Calculated properties

| formula | symmetry | case | theory | volume per atom [Å³/atom] | measured |
|---|---|---|---|---|---|
| TaNbPt4 | P-3m1 | - | HSE06 | 16 | - |
| rhombohedral ordered RhAl0.625Ga0.375 | R3, #146 | - | GGA-PBEsol | 14 | - |
| rhombohedral gold silicide Au6Si | R-3m, #166 | - | HSE06 | 17 | - |
| TaV2C2 | Immm | - | GGA-PBEsol | 11 | - |
| orthorhombic C8H4Cr2O8P2 | Cmce, #64 | - | rVV10 | 14 | volume 14.39 Å³/atom (123 K, diffraction) |
| cubic silicon ditelluride (SiTe2) | Pa-3, #205 | - | LDA | 26 | - |
| trigonal ordered SnS0.2SeTe0.8 | P3m1, #156 | under biaxial strain of +1% in the (0001) plane | rev-vdW-DF2 | 28 | - |
| rhombohedral Nb2GeSe2 | R-3m, #166 | - | rev-vdW-DF2 | 21 | - |
| Hg2MgSSe2 | P-3m1 | - | SCAN+rVV10 | 22 | - |
| cubic Laves phase NbCo2 | - | uniaxial strain ε = -1.2% along [111] | r²SCAN-L | 12 | unstrained NbCo2 (Fd-3m): volume 12.95 Å³/atom (diffraction) |
| tetragonal Li2TlAsS4 | I-42m, #121 | under biaxial strain of +1.5% in the (100) plane | PET-OMat-S (machine-learned potential) | 24 | - |
| orthorhombic AgCNSe | Pnnm, #58 | under biaxial strain of -2.4% in the (010) plane | SevenNet-l3i5 (machine-learned potential) | 23 | - |
| Tl2PuCl6 | P-3m1 | - | HISS | 31 | - |
| Cu6Pd2BiSb | P-6m2 | - | r²SCAN | 16 | - |
| Au5InF8 | C2/m | - | HSE06 | 20 | - |
| orthorhombic TiCu6Al6 intermetallic | Immm, #71 | - | vdW-DF3-opt2 | 14 | - |